{"formula": "YAuZnAl2", "sg": "I4mm", "xc": "N12", "cell volume per atom [Å3/atom]": 19}
{"formula": "MgZnO2", "sg": "Pmmn", "case": "(100) biaxial strain, ε = -1.5%", "xc": "DFT (PBEsol)", "strain energy per atom [meV per atom]": 5.352, "mean biaxial stress (tension positive) [GPa]": -5.409}
{"formula": "MgCd3SeTe3", "sg": "P3m1", "xc": "DFT-LDA", "remark": "without LO-TO splitting", "highest-frequency Γ mode without LO–TO splitting [cm⁻¹]": 285}
{"formula": "low-pressure magnesium boron nitride", "case": "uniaxial strain ∥ [1-100]: +3%, transverse dimensions constant", "xc": "r2SCAN meta-GGA", "strain energy per atom [meV per atom]": 5.593, "σ (uniaxial, tension positive) [GPa]": 4.756}
{"formula": "barium metatantalate", "sg": "C2/m", "xc": "r2SCAN meta-GGA", "remark": "doubtful", "mh* (harmonic average over directions) [m₀]": 1.321}
{"formula": "In2Ga2AlAs5", "sg": "R3m", "xc": "r2SCAN meta-GGA", "cell volume per atom [Å3/atom]": 25}
{"formula": "Mg2HfO4", "sg": "C2/m", "xc": "SevenNet-l3i5 (machine-learned potential)", "cell volume per atom [Å3/atom]": 13}
{"formula": "K2SeSO5", "sg": "P1", "xc": "r2SCAN meta-GGA", "cell volume per atom [Å3/atom]": 19}
{"formula": "HfTaMo2C4", "sg": "Cmmm", "xc": "r2SCAN meta-GGA", "E_f [eV atom⁻¹]": -0.4}
{"formula": "AlNbO4", "sg": "I-4m2", "case": "+2% biaxial strain in the (001) plane", "xc": "PET-OMat-S (machine-learned potential)", "average κL at 300 K [W/mK]": 6.910, "lattice thermal conductivity perpendicular to the c axis at 300 K [W/mK]": 7.826, "lattice thermal conductivity κL along c at 300 K [W/mK]": 5.077, "isotropic average of the lattice thermal conductivity tensor at 300 K in the absence of isotopic disorder [W/mK]": 6.912, "experiment": "unstrained AlNbO4 (C2/m): thermal conductivity = 2 W/(m K) (polycrystal, 90.6% dense, 298 K, laser flash with DSC heat capacity)"}
{"formula": "La3Zn2Ga", "sg": "P4/mmm", "xc": "r²SCAN+SOC", "cell volume per atom [Å3/atom]": 27}
{"formula": "TaMoN2", "sg": "P-6", "xc": "PET-OMat-S (machine-learned potential)", "lowest Γ-point phonon frequency excluding acoustic modes (imaginary reported as negative) [cm⁻¹]": 136.7}
{"formula": "CsCaP", "sg": "P-62m", "xc": "PET-MAD-S 1.6+D3(BJ) (machine-learned potential)", "cell volume per atom [Å3/atom]": 32}
{"formula": "Ca2MnO3", "sg": "P-3m1", "xc": "PET-OMat-S (machine-learned potential)", "shear modulus (VRH average) [GPa]": 62.73, "Young's modulus (Voigt–Reuss–Hill average) [GPa]": 158.8, "elastic stiffness coefficient c11 [GPa]": 201.4, "elastic stiffness coefficient c12 [GPa]": 77.32, "elastic stiffness coefficient c13 [GPa]": 62.65, "elastic stiffness coefficient c33 [GPa]": 208.5}
{"formula": "InAl2B2N5", "sg": "Imm2", "case": "uniaxially strained by +1.5% along [001]", "xc": "HSE06 hybrid DFT", "cell parameter a [angstrom]": 2.893, "unit-cell parameter b [angstrom]": 14.31, "unit-cell parameter c [angstrom]": 4.432, "ρ_calc [g/cm^3]": 4.714, "mean nearest-neighbor separation [angstrom]": 1.716, "smallest first-neighbour distance of nitrogen [angstrom]": 1.567}
{"formula": "MgZn2S2Se", "sg": "Imm2", "xc": "PET-OMat-S (machine-learned potential)", "lowest Γ-point phonon frequency excluding acoustic modes (imaginary reported as negative) [cm⁻¹]": 71.19, "average κL at 300 K [W/mK]": 12.09, "isotropic average of the lattice thermal conductivity tensor at 300 K in the absence of isotopic disorder [W/mK]": 12.57}
{"formula": "GaAlN2", "sg": "R3m", "case": "(10-10) biaxial strain, ε = +1%", "xc": "r2SCAN meta-GGA", "ε⊥ (normal to the (10-10) plane) [%]": -0.599}
{"formula": "K3GeSe3", "sg": "C2/m", "case": "-3.6% biaxial strain in (010), no Poisson relaxation", "xc": "r2SCAN meta-GGA", "mean nearest-neighbor separation [angstrom]": 2.714, "smallest first-neighbour distance of selenium [angstrom]": 2.352, "longest Se bond length in the first coordination shell [angstrom]": 2.354}
{"formula": "La2PdGa", "sg": "P4/mmm", "xc": "PBEsol+SOC", "electronic density of states near the Fermi level (within about 0.2 eV) [states/eV per atom]": 0.652, "average Fermi velocity [10⁵ m/s]": 3.609}
{"formula": "GeSn2", "sg": "P3m1", "case": "+4.5% uniaxial strain along [0001]", "xc": "r2SCAN meta-GGA", "cell parameter a [angstrom]": 4.406, "unit-cell parameter c [angstrom]": 22.82, "ρ_calc [g/cm^3]": 5.368, "mean nearest-neighbor separation [angstrom]": 2.717, "smallest first-neighbour distance of tin [angstrom]": 2.708, "longest Sn bond length in the first coordination shell [angstrom]": 2.916}
{"formula": "oxygen", "sg": "P3221", "xc": "rVV10", "remark": "doubtful: it relaxed to a cell whose proportions differ from the given one's by over 8%", "cell volume per atom [Å3/atom]": 12}
{"formula": "PtTe5", "sg": "Cmmm", "case": "pressure: 3 GPa", "xc": "rVV10", "remark": "without LO-TO splitting", "highest-frequency Γ mode without LO–TO splitting [cm⁻¹]": 151}
{"formula": "CaLa2GeN", "sg": "P4/mmm", "xc": "DFT (PBEsol)", "elastic stiffness coefficient c33 [GPa]": 132.7, "elastic stiffness coefficient c44 [GPa]": 45.10, "νH": 0.240, "polycrystalline longitudinal elastic wave velocity vl [km/s]": 4.881, "transverse acoustic velocity vT in polycrystalline form [km/s]": 2.856, "elastic-constant Debye temperature TD [K]": 329.1}
{"formula": "InTaO4", "sg": "Cmmm", "xc": "DFT-LDA", "E_f [eV atom⁻¹]": -2.7}
{"formula": "PbInN", "sg": "P4/nmm", "xc": "HSE06 hybrid DFT", "remark": "without LO-TO splitting", "highest-frequency Γ mode without LO–TO splitting [cm⁻¹]": 566}
{"formula": "SrCaZnTeO6", "sg": "Cm", "xc": "r2SCAN meta-GGA", "remark": "doubtful", "mh* (harmonic average over directions) [m₀]": 1.292}
{"formula": "Na2Ag2SeTe", "sg": "P-6m2", "xc": "PET-OMAD-S (machine-learned potential)", "remark": "without LO-TO splitting", "highest-frequency Γ mode without LO–TO splitting [cm⁻¹]": 179}
{"formula": "Si4GeC3", "sg": "P-43m", "xc": "r2SCAN meta-GGA", "electronic density of states near the Fermi level (within about 0.4 eV) [states/eV per atom]": 0.144, "enthalpy of mixing ΔH_mix from the F-43m end members SiC and SiGe [meV per atom]": 424.7}
{"formula": "manganese diphosphide", "sg": "P6/mmm", "xc": "DFT-LDA", "remark": "not the ground state; doubtful: it relaxed to a cell whose proportions differ from the given one's by over 8%", "magnetic moment per atom [μB per atom]": 0.0}
{"formula": "HfZn3", "sg": "Pm-3m", "xc": "MACE-MPA-0 (machine-learned potential)", "E_f [eV atom⁻¹]": -0.2}
{"formula": "CsKS", "sg": "P42/mmc", "xc": "GAM", "E_f [eV atom⁻¹]": -0.8}
{"formula": "In3GaP2Sb2", "sg": "C2", "xc": "PET-OMat-S (machine-learned potential)", "incompressibility [GPa]": 48}